First-principles data

When Sn3Si (space group Pmma) is calculated with MACE-MPA-0 (machine-learned potential), the volume per atom is 31.2 Å3/atom. We ran LDA on SbSO (space group I4/mmm) and found that its volume per atom is 17.0 Å3/atom. When silicon carbide (space group P3m1) is calculated with LDA, the volume per atom is 10.1 Å3/atom. When SiC (24-layer polytype, R3m) is measured, the volume is 10.37 Å³/atom (diffraction). When Al3Co4Ta (space group I4/mmm) is calculated with PBEsol, the volume per atom is 12.0 Å3/atom. We ran MACE-MPA-0 (machine-learned potential) on iron monoaluminide (space group R-3m) (remark: not the ground state) and found that its volume per atom is 12.7 Å3/atom. As measured, FeAl (Pm-3m) has a volume of 12.32 Å³/atom (diffraction). When Mn5Ni (space group Amm2) (+2% uniaxial strain along [010]) is calculated with SevenNet-0 (machine-learned potential), the volume per atom is 11.0 Å3/atom. When manganese hexafluorozirconate (space group R-3) is calculated with PBEsol, the volume per atom is 17.3 Å3/atom. We ran SevenNet-0 (machine-learned potential) on LaHfSbO6 (space group P312) (-0.5% biaxial strain in the (11-20) plane) and found that its volume per atom is 14.6 Å3/atom. When CdMg7S6Se2 (space group P3m1) (+3% biaxial strain in the (0001) plane) is calculated with PBEsol, the volume per atom is 24.5 Å3/atom. When ScIrCo2 (space group P4/mmm) is calculated with LAK (remark: doubtful: a missing or small moment may come from starting with too little spin, or none), the volume per atom is 13.7 Å3/atom. We ran SevenNet-l3i5 (machine-learned potential) on AsCuOPd (space group P4/nmm) (+1.5% equibiaxial strain in (001)) and found that its volume per atom is 17.2 Å3/atom. We ran mBEEF on Ba2S2Te2Zr (space group I4/mmm) (+1.5% uniaxial deformation along [001]) and found that its volume per atom is 32.7 Å3/atom. When CIrMgNiRu (space group Pmmm) is calculated with r2SCAN+rVV10, the volume per atom is 12.3 Å3/atom. When CoNi2Sn3 (space group P-3m1) is calculated with PBEsol, the volume per atom is 15.3 Å3/atom. We ran LDA on CoPdB2 (space group Pmc21) and found that its volume per atom is 8.8 Å3/atom. When sulfur (space group C2/c) is calculated with r2SCAN+D3(BJ), the volume per atom is 25.3 Å3/atom. Experimentally, S (Fddd) has a volume of 25.76 Å³/atom (298 K, diffraction). We ran r2SCAN+D3(BJ) on C4H4N8O2 (space group P2_1/c) (-1.2% uniaxial deformation along [001]) and found that its volume per atom is 9.8 Å3/atom. Experiment gives unstrained C4H4N8O2 (P21/c) a volume of 10.03 Å³/atom (153 K, diffraction). We ran SevenNet-l3i5 (machine-learned potential) on Ni3PtV6 (space group Amm2) (at 8 gigapascals) (remark: doubtful: it relaxed to a cell whose proportions differ from the given one's by over 8%) and found that its volume per atom is 12.5 Å3/atom. When Ge7S6Te (space group R-3m) is calculated with PBEsol, the volume per atom is 19.9 Å3/atom. When SSe3Sn5Te (space group I4mm) (-1% uniaxial deformation along [001]) is calculated with HSE06, the volume per atom is 27.8 Å3/atom. We ran SevenNet-l3i5+D3(BJ) (machine-learned potential) on Ag2CdZn3Ga2S8 (space group P1) (at 4 GPa) and found that its volume per atom is 20.0 Å3/atom. We ran PET-OMat-S (machine-learned potential) on Ge5Si5Sn4 (space group R3m) and found that its volume per atom is 26.0 Å3/atom. When CoNiAlSi2 (space group Pm) is calculated with SevenNet-0 (machine-learned potential), the volume per atom is 12.7 Å3/atom. We ran SevenNet-l3i5 (machine-learned potential) on BeMgMn2Te4 (space group Cm) (+3% uniaxial deformation along [010]) and found that its volume per atom is 30.6 Å3/atom. We ran PBEsol on LiTa8 (space group I4/mmm) and found that its volume per atom is 17.3 Å3/atom. When AsKNaRb (space group P6_3mc) is calculated with LDA, the volume per atom is 31.3 Å3/atom. When alpha-PbO2-type tin dioxide is calculated with r²SCAN, the volume per atom is 11.9 Å3/atom. In experiments on SnO2 (P42/mnm), the volume is 11.92 Å³/atom (diffraction). When TlSbTe2 (space group R-3m) (at 4.5 GPa) is calculated with mBEEF, the volume per atom is 29.9 Å3/atom. In the lab, TlSbTe2 (R-3m) at ambient pressure shows a volume of 32.93 Å³/atom (diffraction). We ran PET-OMat-S (machine-learned potential) on Co3V (space group P6_3/mmc) (-3% equibiaxial strain in (0001)) and found that its volume per atom is 10.4 Å3/atom. Measurements on unstrained Co3V (P6/mmm) find a volume of 11.21 Å³/atom (diffraction). We ran r²SCAN on Au4Mg3Ta (space group P4/mmm) and found that its volume per atom is 17.4 Å3/atom. We ran vdW-DF-cx on CNNaO (space group R3m) and found that its volume per atom is 14.5 Å3/atom. Experiment gives it a volume of 13.93 Å³/atom (diffraction). When lithium trisilicate (space group Pbcm) (-0.8% uniaxial deformation along [100]) is calculated with HSE06, the volume per atom is 12.0 Å3/atom. In experiments on unstrained Li2Si3O7 (Pbcm), the volume is 11.95 Å³/atom (298 K, diffraction).